First-principles data

In the lab, BeTe (zinc blende, F-43m) shows a band gap of 2.8 eV (300 K, indirect, optical reflection). According to HSE06, wurtzite beryllium telluride has a theoretical band gap of 2.94 eV.
Experiment gives bulk RuSe2 (Pa-3) a band gap of 0.76 eV (single crystal, optical absorption). According to HSE06@PBE, a (001)-oriented surface of cubic ruthenium diselenide (RuSe2) (space group Pa-3, no. 205) (11.9 Å thick film) has a theoretical band gap of 1.19 eV.
According to HSEsol, a sheet of HfZrS2Se2 has a theoretical band gap of 1.08 eV.
As measured, bulk BAs (zincblende, F-43m) has a band gap of 1.82 eV. According to HSE06@PBE, a sheet of BAs (space group P-6m2) (3 layers) has a theoretical band gap of 1.01 eV.